Calculated properties

Crystal	Space group	Case	Functional	Remark	Result	observed
Cu3 O8 P2	R3, rhombohedral	-	B1WC	not the ground state	calculated ε(lowest unoccupied) − ε(highest occupied) 2.581 eV; max. atomic spin moment m_s 0.709 μ_B	Cu3 O8 P2 (P-1): ordered moment = 0.68 μB (for Cu)
Hf2 Pt1 S8 Ti1	P2/m, monoclinic	-	rev-vdW-DF2	-	onset of the high-absorption region (α ≥ 10/μm) 1.056 eV; power reflection coefficient at 589 nm 43.96 %; n at 589 nm 4.382; k (589 nm) 1.520; n at 193 nm 2.118; k (193 nm) 1.624	-
ordered CdS₀.₂Te₀.₈	I4̄m2, tetragonal	(100) face, 9.0 Å thick	HSE12s	doubtful: it includes the strain energy of another functional's geometry	surface energy γ 0.25 J m-2	-
MnRuIn2Sn2	P4212	-	BEEF-vdW	doubtful: it includes the strain energy of another functional's geometry	ΔH_mix relative to RuInSn (P4/mbm) and MnInSn (P4/mbm) -30.33 meV atom⁻¹	-
Pd3AuP8	R-3	-	LAK	-	density of states N(E) averaged over approximately E_F ± 0.4 eV 0.366 states/eV per atom	-
Fe3 Mn1 Ni3 Pt1	Imm2, orthorhombic	(100) face, 8.9 Å thick	HSE06	doubtful: it includes the strain energy of another functional's geometry	surface energy γ 1.87 J m-2	-
Nb1 Ta1 V1 W1	F4̄3m, cubic	(110) face, 4.5 Å thick	r²SCAN	-	density of states N(E) averaged over approximately E_F ± 0.2 eV 1.590 states/eV per atom	-
As4 Cd1 Si2 Zn1	C2, monoclinic	-	PET-OMat-S (machine-learned potential)	-	ΔH_mix relative to ZnSiAs₂ (I4̄2d) and CdSiAs₂ (I4̄2d) 9.867 meV atom⁻¹	-